First-principles data

## NbSn2S6, Al substituting for Sn in a sheet, 1 in 8
HSEsol+SOC results
work function: 6.19 eV

## SnSc3O (No. 12), Bi-on-Sn substitution, 1 out of 6
GGA-PBEsol results
lattice constant a: 8.668 Å
lattice constant b: 8.685 Å
lattice constant c: 4.561 Å
mean distance from the doped site to its 12 nearest neighbours: 3.156 Å
change in volume per atom: 0.881 %

## Sn4PtS9Se (P3m1), neutral Sn vacancy (site 3 of 4), 45-atom cell, from the pure elements
r2SCAN+D3(BJ) results
formation energy: 3.64 eV

## Al4GaAs2Sb3 (No. 119), (100)-oriented surface, film 4.2 angstroms in thickness
HSE results
electron affinity: 3.66 eV

## PtS (P42/mmc), Sn substituting for S, 1 in 16
GGA-PBEsol results
remark: doubtful
substitution energy: 3.07 eV

## PdSr2O4 (No. 55)
GGA-PBEsol results
electron effective mass: 1.56 m_e

## La4Te2SeS (P2/m), Cl substituting for Se, 1 in 4
r²SCAN results
remark: doubtful: the average over energy may be far from the value at the Fermi level itself, and can even change the other way
density of states within about 0.4 eV of the Fermi level: 0.543 states/eV per atom

## Zn2BaSb2 (No. 139), Te-on-Sb substitution, 1 out of 10
r2SCAN+SOC results
remark: doubtful: it includes the strain energy of another functional's geometry
substitution energy: -0.34 eV

## PtHf3S8 (No. 10)
r2SCAN+D3(BJ) results
lattice constant a: 8.335 Å
lattice constant b: 3.607 Å
lattice constant c: 8.628 Å
density: 6.323 g/cm³
mean distance to the nearest neighbour: 2.486 Å
β of the conventional cell: 92.10 °

## ZnSb2 (No. 96)
HSE12s results
computed band gap: 1.34 eV

## rhombohedral bismuth telluride, 2D sheet, 1-layer
r2SCAN+D3(BJ) results
electron affinity: 4.30 eV
experiment: Bi2Te3 (R-3m): electron affinity 5.2 eV

## Ba2CaUO6 (P21/c)
GGA-PBEsol results
lattice constant a: 6.119 Å
lattice constant b: 6.094 Å
lattice constant c: 10.54 Å
experiment: a = 6.162, b = 6.118 Å (powder, 298 K, synchrotron X-ray and neutron Rietveld refinement in P21/n, on the paper's own axes)

## PdSrTe (No. 109), (110)-oriented surface, film 4.7 angstroms in thickness
GGA-PBEsol results
electron affinity: 3.34 eV

## CaBaSi (No. 62), (010)-oriented surface, film 12.5 angstroms in thickness
r²SCAN results
computed band gap: 0.47 eV

## Sn3Cu4AgNi8 (No. 47), Ga-on-Ni substitution (next to 2 Ag, 4 Cu, 4 Ni and 2 Sn), 1 out of 16
DFT-LDA results
density of states within about 0.4 eV of the Fermi level: 0.509 states/eV per atom

## ScGeTe (No. 129), (100)-oriented surface, film 13.4 angstroms in thickness
HSE results
density of states within about 0.2 eV of the Fermi level: 0.446 states/eV per atom

## Co4ScSb2 (No. 136), Nb-on-Sc substitution, 1 out of 4
optPBE-vdW results
remark: doubtful: it includes the strain energy of another functional's geometry
substitution energy: 2.01 eV

## Ba3NF3 (P21/m)
GGA-PBEsol results
volume: 22.2 Å³/atom

## Zn4SSe2Te (No. 38)
GGA-PBEsol results
hole mass (harmonic mean over directions): 0.214 m_e

## TaNbC2 (R3m), P substituting for C (site 3 of 8), 12.5% P
r²SCAN results
density of states within about 0.4 eV of the Fermi level: 0.351 states/eV per atom

## zinc hexafluorotitanate (ZnTiF6) (No. 163), vanadium-on-Ti substitution, 1 out of 6
r2SCAN+D3(BJ)-ATM results
net spin moment of the cell: 1 μB
largest spin moment on one atom: 0.870 μB

## NaPdTl2F6 (I4/mmm), (100) surface, 8.9 Å film
GGA-PBEsol results
work function: 5.31 eV

## Ru6TaTi (No. 123), neutral interstitial C, supercell size: 32 atoms, reference: pure elements
AM05 results
remark: doubtful: it includes the strain energy of another functional's geometry
formation energy: -1.06 eV

## Ru6ZrHf5 (No. 65)
HSE results
remark: doubtful: it includes the strain energy of another functional's geometry
formation energy: -0.99 eV/atom

## SnPtSe (No. 29), (100)-oriented surface, film 12.5 angstroms in thickness
r²SCAN results
ionization potential: 4.75 eV

## Sn4Cu4Au3Pd (No. 107)
DFT-LDA results
computed band gap: 0.00 eV

## CdSiSb2 (No. 122)
GGA-PBEsol results
volume: 29.9 Å³/atom

## Ga4BAs5 (No. 160), neutral As vacancy defect (site 3 of 5), supercell size: 70 atoms
HSE12s results
computed widest gap near the Fermi level: 0.521 eV
net spin moment of the cell: 1 μB
largest spin moment on one atom: 0.181 μB

## Sc2MgBr6 (No. 12)
r2SCAN+D3(BJ) results
lattice constant a: 14.42 Å
lattice constant b: 3.751 Å
lattice constant c: 9.183 Å
density: 4.145 g/cm³
mean distance to the nearest neighbour: 2.669 Å
β of the conventional cell: 106.7 °

## TlKS (No. 11), (100)-oriented surface, film 5.6 angstroms in thickness
r²SCAN results
computed band gap: 1.98 eV

## silver gallium telluride (AgGaTe2) (No. 122)
MVS results
computed widest gap near the Fermi level: 1.755 eV
computed gap between filled and empty levels: 1.755 eV
experiment: band gap 1.32 eV

## Al2Pt3 (No. 194), (10-11)-oriented surface, film 8.8 angstroms in thickness
r²SCAN results
density of states within about 0.2 eV of the Fermi level: 0.316 states/eV per atom